First-principles data

Calculations on the (11-20) surface of alpha-GeTe (R3m) (12.5 Å film) with HSE06@PBE yield an ionisation energy of 4.79 eV. With PBEsol+D3(BJ), we obtain for a (110) slab of beta-GaN (7.9 Å slab) an ionisation energy of 5.62 eV. When GaN (P63mc) is measured, the ionisation energy is 7.5 eV (p-type; sum of electron affinity and band gap). With HSE06 hybrid DFT, we obtain for a free-standing 2D crystal of tetradymite-type Sb₂SeTe₂ (R-3m, No. 166) (1 monolayer) an ionisation energy of 5.10 eV. Calculations on the (001) surface of γ-SnF2 (P41212) (8.2 Å film) with HSE06 hybrid DFT yield an ionisation energy of 6.41 eV. Calculations on the (110) surface of Cs2PdF6 (Fm-3m) (12.6 Å film) with DFT (PBE) yield an ionisation energy of 7.06 eV. Calculations on neutral S(Ga) in a sheet of GaS (36 atoms per supercell) with HSE06@PBE (remark: doubtful) yield an ionisation energy of 6.51 eV. Calculations on a (100) slab of PbSbS₂Br (C2/m, No. 12) (20.5 Å slab) with DFT (PBEsol) yield an ionisation energy of 4.97 eV. Calculations on a (100) slab of GaAl₂P₃ (Imm2, No. 44) (5.8 Å slab) with BLYP+D3(BJ) yield an ionisation energy of 5.13 eV. Calculations on the (11-20) surface of GeSi3 (R3m) (11.6 Å film, hydrogen-capped) with DFT-LDA yield an ionisation energy of 4.67 eV. Calculations on a free-standing 2D crystal of ordered Hf₀.₅Ti₀.₅S₂ (P2/m, No. 10) (3L) with HSE06 hybrid DFT yield an ionisation energy of 6.48 eV. Calculations on the (11-20) surface of h-MgO (P63/mmc) (5.3 Å film) with DFT (PBE) yield an ionisation energy of 5.34 eV. Experiment gives MgO (Fm-3m) an ionisation energy of 6.7 eV (MIES). With HSE06 hybrid DFT, we obtain for a sheet of GeSb2SeTe3 (R3m) (1 layer) (remark: doubtful) an ionisation energy of 5.26 eV. With DFT-LDA, we obtain for a slab cut parallel to the (100) plane of Ga₂O₃ (thickness ~12 Å, Al replacing the outermost Ga atoms) an ionisation energy of 7.01 eV. Calculations on a slab cut parallel to the (0001) plane of CaMg₂Sb₂ (roughly 8 angstroms thick) with DFT (PBE) yield an ionisation energy of 3.99 eV. Calculations on the (11-20) surface of In3NAsSb (P3m1) (6.3 Å film) with DFT (PBEsol) yield an ionisation energy of 4.83 eV. With r2SCAN meta-GGA, we obtain for a (11-20) slab of Ga₂AlPAs₂ (P3m1, No. 156) (8.0 Å slab) an ionisation energy of 5.51 eV. Calculations on the (11-20) surface of ScAlO3 (R3c) (10.1 Å film) with DFT (PBE) yield an ionisation energy of 6.54 eV. With r²SCAN+rVV10, we obtain for a free-standing 2D crystal of BiSb₃SeTe₅ (Cm, No. 8) (1 monolayer) an ionisation energy of 5.12 eV. Calculations on a (0001) slab of ilmenite-type NiTiO₃ (9.2 Å slab) with HSE03 yield an ionisation energy of 6.53 eV. Calculations on a (10-10) film of ZnO (about 11 Å thick) with HSE06@PBE yield an ionisation energy of 7.35 eV. With PBE+D3(BJ), we obtain for a sheet of WMoTe4 (Cm) (1 layer) an ionisation energy of 4.74 eV. Calculations on a (010) slab of ordered Sn₀.₅Si₀.₅O₂ (Cmmm, No. 65) (6.4 Å slab) with PW91 yield an ionisation energy of 7.52 eV. With PBE0@PBE, we obtain for a (100) slab of Cd₂Sn₃O₈ (C2/m, No. 12) (10.6 Å slab) an ionisation energy of 7.99 eV. Calculations on a free-standing 2D crystal of WSSe (R3m, No. 160) (1 monolayer) with PBE+D3(BJ) (remark: doubtful) yield an ionisation energy of 5.02 eV. Calculations on a sheet of Hf2ZrS6 (R-3) (2 layers) with DFT-LDA yield an ionisation energy of 6.49 eV. With DFT-LDA, we obtain for a free-standing 2D crystal of Ga₆TeSe₂S₃ (remark: doubtful) an ionisation energy of 5.95 eV. Calculations on a slab cut parallel to the (11-20) plane of AlBN₂ (thickness ≈ 8 Å, indexed as {110} in the underlying cubic cell, Sb substituted for the outermost Al) with DFT (PBE) yield an ionisation energy of 5.12 eV. With HSE06@PBE, we obtain for a free-standing 2D crystal of rhombohedral MoS₂ (2L) (remark: doubtful) an ionisation energy of 5.61 eV. In the lab, MoS2 (2H monolayer, P63/mmc) shows an ionisation energy of 6.02 eV (monolayer, UPS). With PBE+D4, we obtain for a free-standing 2D crystal of Bi₂Te₃ (R-3m, No. 166) (2L) an ionisation energy of 4.21 eV. In experiments on Bi2Te3 (R-3m), the ionisation energy is 5.3 eV (photoemission threshold). With DFT (PBEsol), we obtain for a (010) slab of Sc₄AlInN₆ (C2/m, No. 12) (9.4 Å slab) an ionisation energy of 3.57 eV. Calculations on a (11-20) slab of ordered GaP₀.₅As₀.₅ (P3m1, No. 156) (4.0 Å slab) with HSE06@PBE yield an ionisation energy of 6.08 eV. Calculations on a (110) slab of ordered CdS₀.₅Se₀.₅ (P4/mmm, No. 123) (5.5 Å slab) with DFT (PBEsol) yield an ionisation energy of 5.30 eV.